Q: What does PW91+U give for NaFeSn2O6 (C2/c) (spin polarisation off) (remark: doubtful: it includes the strain energy of another functional's geometry)?
A: The energy relative to the ferromagnetic start is 2429 meV per Fe atom.

Task: estimate the RPBE result for a 2D form of WSSe (biaxial in-plane strain ε = +2%) (remark: doubtful).
Answer: ionization potential 5.7 eV

Task: estimate the PBEsol result for LaY2LuO6 (Pm) (under +2.25% shear between [001] and [010]).
Answer: mean electron mass 1.13 electron masses

Task: estimate the LDA result for TiZr2Ta5Si4 (Cmm2) (remark: doubtful: it includes the strain energy of another functional's geometry).
Answer: energy of formation -0.6 eV per atom

Q: What does PET-OMAD-S (machine-learned potential) give for TiMoGe2Si2 (C2) (remark: without LO-TO splitting)?
A: The top optical phonon is 386 cm⁻¹.

Task: estimate the rev-vdW-DF2 result for Bi3Sb3Se4S2 (P3m1).
Answer: calculated band gap 0.0 eV

Q: What does LDA give for ordered InP0.5Sb0.5 (Cm)?
A: The energy of formation is 0.0 eV per atom.

Task: estimate the PBE result for W3MoS3Se5 (P3m1).
Answer: calculated smallest direct gap 1.247 eV

Task: estimate the PBE result for W2MoO9 (Cmmm) ((001) biaxial strain, ε = -1%).
Answer: longest distance from W to its first shell of neighbours 1.917 Å and strain normal to the (001) plane 0.118 %

Q: What does LDA (VWN) give for Pt8Bi2Te (P4/mmm) (at p = 4.5 GPa)?
A: The calculated band gap is 0.0 eV.

Q: What does SevenNet-l3i5 (machine-learned potential) give for Sr5Cd4Al (P4/mmm)?
A: The lowest optical phonon at the zone centre (negative if imaginary) is 28.86 cm⁻¹.

Q: What does PBE give for VSbO5 (Amm2) (under +6.75% shear between [001] and [010])?
A: The energy relative to the unstrained cell is 0.600 meV/atom and the shear stress is 0.488 GPa.

Task: estimate the PBE result for ordered W0.5Mo0.5Te2 (P-6m2).
Answer: mean electron mass 0.46 electron masses

Q: What does PBE give for K2Zn3P2Br2 (Ima2)?
A: The mean electron mass is 0.28 electron masses.

Task: estimate the LDA result for hexagonal CsMgCl3.
Answer: mean electron mass 0.34 electron masses

Q: What does PBE give for Mn3Co6In2Sb (P-3m1) (remark: doubtful)?
A: The density of states within about 0.4 eV of the Fermi level is 0.561 states/eV per atom.

Q: What does PBE+U give for Li2ZnV3O8 (P31c)?
A: The volume is 11 Å³ per atom.

Task: estimate the PBEsol result for tetragonal perovskite BaTiO3 (at p = 2 GPa) (remark: without LO-TO splitting).
Answer: top optical phonon 507 cm⁻¹
Experiment gives BaTiO3 (tetragonal perovskite, P4mm) at ambient pressure a highest zone-centre phonon of 520 cm⁻¹ (powder, 300 K, Raman spectroscopy).

Q: What does PBE give for ZnO (F-43m) (+2% biaxial strain parallel to (111), zero out-of-plane strain)?
A: The lowest optical phonon at the zone centre (negative if imaginary) is 330.1 cm⁻¹.

Q: What does MACE-MPA-0 (machine-learned potential) give for YInAl2N4 (Pmmm) (remark: without LO-TO splitting)?
A: The top optical phonon is 671 cm⁻¹.

Q: What does GW (G0W0@PBE) give for SnSi2O6 (C2) (-2.4% biaxial strain in the (001) plane)?
A: The calculated smallest direct gap is 6.162 eV.

Q: What does PET-OMat-S+D3(BJ) (machine-learned potential) give for BaSrCd4As4 (P-3m1)?
A: The volume is 26 Å³ per atom.

Q: What does PBEsol give for RbScCuN2 (P-4m2) (remark: doubtful: it includes the strain energy of another functional's geometry)?
A: The energy of formation is -0.5 eV per atom.

Q: What does HSE06 give for ordered Ge0.25Si0.75 (P21/m)?
A: The calculated smallest direct gap is 0.898 eV.

Q: What does MACE-MPA-0 (machine-learned potential) give for KLaHf2O6 (Amm2) (started as Amm2) (remark: without LO-TO splitting)?
A: The top optical phonon is 763 cm⁻¹.

Q: What does LDA give for IrAl2 (I4/mmm)?
A: The volume is 14 Å³ per atom.

Task: estimate the MACE-MPA-0 (machine-learned potential) result for a sheet of In2SeS (+4% uniaxial strain in its plane, at right angles to a shortest lattice vector, other dimensions held).
Answer: energy relative to the unstrained cell 9.604 meV/atom and uniaxial stress, positive in tension 2.118 N/m

Task: estimate the PBE result for InBO3 (Pmmn) (remark: doubtful).
Answer: hole mass (harmonic mean over directions) 4.471 m_e

Q: What does r2SCAN give for Y3TlZnP4 (P-43m) (at p = 3 GPa)?
A: The volume is 28 Å³ per atom.

Task: estimate the PBE result for CaCl2-type CaBr2 (Pnnm) (-0.5% uniaxial strain along [010]).
Answer: volume 34 Å³ per atom
In experiments on unstrained CaBr2 (Pnnm), the volume is 32.74 Å³/atom (diffraction).

Q: What does PBEsol give for Nb3VSe6 (P6322) (+2.25% uniaxial strain along [1-100])?
A: The net moment is 0.2 μB per atom.

Q: What does PBEsol give for ordered HgSe0.5Te0.5 (P-4m2) (under +5.4% shear between [110] and [001])?
A: The energy relative to the unstrained cell is 5.428 meV/atom and the shear stress is 1.003 GPa.